{"compound": "ε-Ag3Sn", "space_group": "Pmmn, no. 59", "system": "+1.5% uniaxial deformation along [010]", "lab value": "unstrained Ag3Sn (Cu3Ti type (oP8), Pmmn): density 9.93 g/cm³", "method": "DFT (r2SCAN)", "ρ [g/cm3]": 9.713, "average nearest-neighbour interatomic distance [angstrom]": 2.951, "distance from silver to the closest atom in its first coordination shell [angstrom]": 2.942, "maximum distance from Ag to its first-shell neighbors [angstrom]": 3.056, "⟨ε⊥⟩ [%]": -0.535}
{"compound": "Ge2AlGa3O8", "space_group": "P1", "method": "DFT (r2SCAN)", "ρ [g/cm3]": 4.174, "average nearest-neighbour interatomic distance [angstrom]": 1.806, "a-axis lattice constant [angstrom]": 5.050, "b-axis lattice constant [angstrom]": 5.480, "lattice constant c [angstrom]": 8.237, "mean interatomic distance between gallium and its 4 nearest neighbouring atoms [angstrom]": 1.844}
{"compound": "Y3Ni2Au", "space_group": "P4/mmm", "method": "DFT (r2SCAN)", "ρ [g/cm3]": 7.854, "average nearest-neighbour interatomic distance [angstrom]": 2.964, "a-axis lattice constant [angstrom]": 3.438, "lattice constant c [angstrom]": 10.39, "mean distance d_avg of the 8 nearest atoms from the Au site [angstrom]": 3.074}
{"compound": "AsPtS", "space_group": "Pmn21, no. 31", "method": "DFT (r2SCAN)", "ρ [g/cm3]": 9.030, "average nearest-neighbour interatomic distance [angstrom]": 2.373, "a-axis lattice constant [angstrom]": 3.866, "b-axis lattice constant [angstrom]": 4.868, "lattice constant c [angstrom]": 5.902, "mean distance d_avg of the 6 nearest atoms from the Pt site [angstrom]": 2.509}
{"compound": "Ba2HfO4", "space_group": "Pbam, no. 55", "method": "hybrid DFT (HSE06)", "ρ [g/cm3]": 7.312, "average nearest-neighbour interatomic distance [angstrom]": 2.255, "a-axis lattice constant [angstrom]": 6.404, "b-axis lattice constant [angstrom]": 10.72, "lattice constant c [angstrom]": 3.423, "mean distance d_avg of the 6 nearest atoms from the Hf site [angstrom]": 2.145}
{"compound": "Ga3GdO6", "space_group": "R3, no. 146", "method": "DFT-PBEsol", "ρ [g/cm3]": 7.156, "average nearest-neighbour interatomic distance [angstrom]": 1.970, "a-axis lattice constant [angstrom]": 5.213, "lattice constant c [angstrom]": 13.68, "mean interatomic distance between gallium and its 6 nearest neighbouring atoms [angstrom]": 2.013, "mean interatomic distance between gadolinium and its 6 nearest neighbouring atoms [angstrom]": 2.327}
{"compound": "Br2Cs2FHRb2", "space_group": "P2/m, no. 10", "method": "DFT (r2SCAN)", "ρ [g/cm3]": 3.611, "average nearest-neighbour interatomic distance [angstrom]": 3.144, "a-axis lattice constant [angstrom]": 7.969, "b-axis lattice constant [angstrom]": 4.640, "lattice constant c [angstrom]": 8.104, "cell angle beta (conventional cell) [°]": 108.9}
{"compound": "ordered In0.5Ga0.5Se", "space_group": "R3m, no. 160", "method": "DFT-PBEsol", "ρ [g/cm3]": 6.385, "average nearest-neighbour interatomic distance [angstrom]": 2.741, "a-axis lattice constant [angstrom]": 3.818, "lattice constant c [angstrom]": 21.16, "mean distance d_avg of the 6 nearest atoms from the Ga site [angstrom]": 2.664}
{"compound": "Sc2CuPd", "space_group": "Fm-3m", "method": "DFT (r2SCAN)", "ρ [g/cm3]": 6.176, "average nearest-neighbour interatomic distance [angstrom]": 2.831, "a-axis lattice constant [angstrom]": 6.538, "mean distance d_avg of the 8 nearest atoms from the Cu site [angstrom]": 2.831}
{"compound": "KS2Sb", "space_group": "P-3m1, no. 164", "lab value": "KS2Sb (monoclinic, C2/c): density 3.26 g/cm³ (X-ray density)", "method": "DFT (r2SCAN)", "ρ [g/cm3]": 3.549, "average nearest-neighbour interatomic distance [angstrom]": 2.894, "a-axis lattice constant [angstrom]": 4.022, "lattice constant c [angstrom]": 7.515, "mean distance d_avg of the 6 nearest atoms from the Sb site [angstrom]": 2.789}
{"compound": "vacancy-ordered double perovskite rubidium hexabromoplatinate", "space_group": "Fm-3m, no. 225", "lab value": "a = 10.41 Å (K2PtCl6 type, cubic, X-ray powder diffraction)", "method": "hybrid DFT (HSE06)", "ρ [g/cm3]": 4.625, "average nearest-neighbour interatomic distance [angstrom]": 2.762, "a-axis lattice constant [angstrom]": 10.67, "average Br-site bond length (first coordination sphere) [angstrom]": 2.472}
{"compound": "C3IN", "space_group": "P21/m, no. 11", "method": "HSE06+D3", "ρ [g/cm3]": 2.539, "average nearest-neighbour interatomic distance [angstrom]": 1.343, "a-axis lattice constant [angstrom]": 5.619, "b-axis lattice constant [angstrom]": 6.882, "lattice constant c [angstrom]": 6.001, "cell angle beta (conventional cell) [°]": 94.27}
{"compound": "FLi3O4Se", "space_group": "P-43m, no. 215", "method": "hybrid DFT (HSE06)", "ρ [g/cm3]": 3.005, "average nearest-neighbour interatomic distance [angstrom]": 1.893, "a-axis lattice constant [angstrom]": 4.657, "mean distance d_avg of the 6 nearest atoms from the Li site [angstrom]": 2.224}
{"compound": "F6MgPb", "space_group": "R-3, no. 148", "lab value": "a = 5.25, c = 13.96 Å", "method": "DFT (r2SCAN)", "ρ [g/cm3]": 5.221, "average nearest-neighbour interatomic distance [angstrom]": 1.994, "a-axis lattice constant [angstrom]": 5.184, "lattice constant c [angstrom]": 14.17, "mean distance d_avg of the 6 nearest atoms from the Mg site [angstrom]": 1.982}
{"compound": "PbGe2SSe2", "space_group": "P-3m1", "method": "DFT (r2SCAN)", "ρ [g/cm3]": 6.382, "average nearest-neighbour interatomic distance [angstrom]": 2.822, "a-axis lattice constant [angstrom]": 4.033, "lattice constant c [angstrom]": 10.02, "mean distance d_avg of the 6 nearest atoms from the Ge site [angstrom]": 2.783}
{"compound": "MgAs4O8", "space_group": "P-1", "method": "DFT (r2SCAN)", "ρ [g/cm3]": 3.979, "average nearest-neighbour interatomic distance [angstrom]": 1.833, "a-axis lattice constant [angstrom]": 5.702, "b-axis lattice constant [angstrom]": 5.932, "mean distance d_avg of the 6 nearest atoms from the As site [angstrom]": 2.297}